First-principles data

Sc2S (space group P4/nmm) by HISS (remark: without LO-TO splitting) => highest phonon wavenumber at q = 0 (without LO–TO splitting) 346 cm-1
NaYBi2O6 (space group R3), on the lattice of NaScBi2O6 by r²SCAN (remark: without LO-TO splitting) => highest phonon wavenumber at q = 0 (without LO–TO splitting) 585 cm-1
monoclinic Hf$_2$ZrTi$_3$N$_6$ (space group C2/m, monoclinic), +0.8% [100] uniaxial strain by GGA-PBEsol (remark: without LO-TO splitting) => highest phonon wavenumber at q = 0 (without LO–TO splitting) 560 cm-1
rhombohedral Cs$_3$Ag$_3$P$_2$ (space group R$\bar{3}$m, rhombohedral) by GGA-PBEsol (remark: without LO-TO splitting) => highest phonon wavenumber at q = 0 (without LO–TO splitting) 308 cm-1
tetragonal PbO (space group I4/m, tetragonal), [100]–[001] shear strain: +1.2% by r2SCAN+rVV10 (remark: without LO-TO splitting) => highest phonon wavenumber at q = 0 (without LO–TO splitting) 531 cm-1
monoclinic MgB$_2$SeS$_3$ (space group Cm, monoclinic), (100) in-plane biaxial strain of +2.25% by HSE06 (remark: without LO-TO splitting) => highest phonon wavenumber at q = 0 (without LO–TO splitting) 783 cm-1
PtIn2 (space group Fm-3m), +4.5% shear strain between [110] and [001] by HSE06 (remark: without LO-TO splitting) => highest phonon wavenumber at q = 0 (without LO–TO splitting) 144 cm-1
orthorhombic RuPdInGa (space group Pmmm, orthorhombic) by GGA-PBEsol (remark: without LO-TO splitting) => highest phonon wavenumber at q = 0 (without LO–TO splitting) 236 cm-1
triclinic Mg$_5$CdS$_2$Se$_2$Te$_2$ (space group P1, triclinic), with the lattice vectors of Mg$_5$ZnS$_2$Se$_2$Te$_2$ by HSE06 (remark: without LO-TO splitting) => highest phonon wavenumber at q = 0 (without LO–TO splitting) 355 cm-1
monoclinic RbPBr$_6$ (space group C2/m, monoclinic), (001) in-plane biaxial strain of +3% by rev-vdW-DF2 (remark: without LO-TO splitting) => highest phonon wavenumber at q = 0 (without LO–TO splitting) 318 cm-1
rhombohedral LaPdNiZn (space group R3m, rhombohedral) by HSE06 (remark: without LO-TO splitting) => highest phonon wavenumber at q = 0 (without LO–TO splitting) 210 cm-1
CaO, (111) in-plane biaxial strain of -0.8% by r2SCAN+D3(BJ)-ATM (remark: without LO-TO splitting) => highest phonon wavenumber at q = 0 (without LO–TO splitting) 300 cm-1; vs measured: unstrained CaO (Fm-3m): highest zone-centre phonon 311 cm⁻¹
hexagonal Ti$_4$ZnInN$_2$ (space group P$\bar{6}$m2, hexagonal) by HSE06 (remark: without LO-TO splitting) => highest phonon wavenumber at q = 0 (without LO–TO splitting) 608 cm-1
tetragonal LaAu$_5$F$_8$ (space group I$\bar{4}$m2, tetragonal), with the lattice vectors of LaAg$_5$F$_8$ by r²SCAN (remark: without LO-TO splitting) => highest phonon wavenumber at q = 0 (without LO–TO splitting) 440 cm-1
trigonal Cd$_3$Sn$_3$S$_2$Se$_4$ (space group P$\bar{3}$m1, trigonal) by PET-OMAD-S (machine-learned potential) (remark: without LO-TO splitting) => highest phonon wavenumber at q = 0 (without LO–TO splitting) 222 cm-1
ZrMoZn4 (space group F-43m), +1% biaxial strain in the (111) plane by HSEsol (remark: without LO-TO splitting) => highest phonon wavenumber at q = 0 (without LO–TO splitting) 324 cm-1
hexagonal Mg$_3$RuNi$_2$In$_3$ (space group P$\bar{6}$2m, hexagonal) by GGA-PBEsol (remark: without LO-TO splitting) => highest phonon wavenumber at q = 0 (without LO–TO splitting) 297 cm-1
VRh3 (space group Pm-3m), +1.2% uniaxial strain along [001] by PET-MAD-S 1.6 (machine-learned potential) (remark: without LO-TO splitting) => highest phonon wavenumber at q = 0 (without LO–TO splitting) 235 cm-1
trigonal Ti$_4$V$_2$CN$_5$ (space group P3m1, trigonal) by PET-OMAD-S (machine-learned potential) (remark: without LO-TO splitting) => highest phonon wavenumber at q = 0 (without LO–TO splitting) 773 cm-1
In2Ga2AsP2Sb (space group P2), -2% biaxial strain in the (100) plane by MACE-MPA-0 (machine-learned potential) (remark: without LO-TO splitting) => highest phonon wavenumber at q = 0 (without LO–TO splitting) 312 cm-1
trigonal VSSe (space group P3m1, trigonal) by r2SCAN+D3(BJ) (remark: without LO-TO splitting) => highest phonon wavenumber at q = 0 (without LO–TO splitting) 426 cm-1
tetragonal Ag$_2$HfZn$_3$ (space group P4/mmm, tetragonal) by GGA-PBEsol (remark: without LO-TO splitting) => highest phonon wavenumber at q = 0 (without LO–TO splitting) 184 cm-1
MgH4O2Br2 (space group C2/m) by r²SCAN (remark: without LO-TO splitting) => highest phonon wavenumber at q = 0 (without LO–TO splitting) 3600 cm-1
monoclinic Ga$_2$Al$_2$AsSb$_3$ (space group Cm, monoclinic) by GGA-PBEsol (remark: without LO-TO splitting) => highest phonon wavenumber at q = 0 (without LO–TO splitting) 330 cm-1
trigonal La$_3$LuO$_6$ (space group P3m1, trigonal), uniaxial strain ∥ [0001]: +3.6%, transverse dimensions constant by GGA-PBEsol (remark: without LO-TO splitting) => highest phonon wavenumber at q = 0 (without LO–TO splitting) 526 cm-1
tetragonal Cs$_2$CaCdSb$_2$ (space group P$\bar{4}$m2, tetragonal) by GGA-PBEsol (remark: without LO-TO splitting) => highest phonon wavenumber at q = 0 (without LO–TO splitting) 201 cm-1
AlB2-type ZrB$_2$ by SOGGA (remark: without LO-TO splitting) => highest phonon wavenumber at q = 0 (without LO–TO splitting) 802 cm-1
hexagonal YNiCu (space group P$\bar{6}$m2, hexagonal) by GGA-PBEsol (remark: without LO-TO splitting) => highest phonon wavenumber at q = 0 (without LO–TO splitting) 247 cm-1
InGa3AlN5 (space group R3m) by r²SCAN (remark: without LO-TO splitting) => highest phonon wavenumber at q = 0 (without LO–TO splitting) 786 cm-1
orthorhombic MoP$_2$ (space group Cmc2$_1$, orthorhombic), (100) in-plane biaxial strain of +2% by PET-MAD-S 1.6 (machine-learned potential) (remark: without LO-TO splitting) => highest phonon wavenumber at q = 0 (without LO–TO splitting) 467 cm-1
monoclinic InAlSe$_2$Te (space group Cm, monoclinic), (001) in-plane biaxial strain of +0.8% by rVV10 (remark: without LO-TO splitting) => highest phonon wavenumber at q = 0 (without LO–TO splitting) 291 cm-1
cubic Rh$_2$CuAl (space group Fm$\bar{3}$m, cubic) by GGA-PBEsol (remark: without LO-TO splitting) => highest phonon wavenumber at q = 0 (without LO–TO splitting) 308 cm-1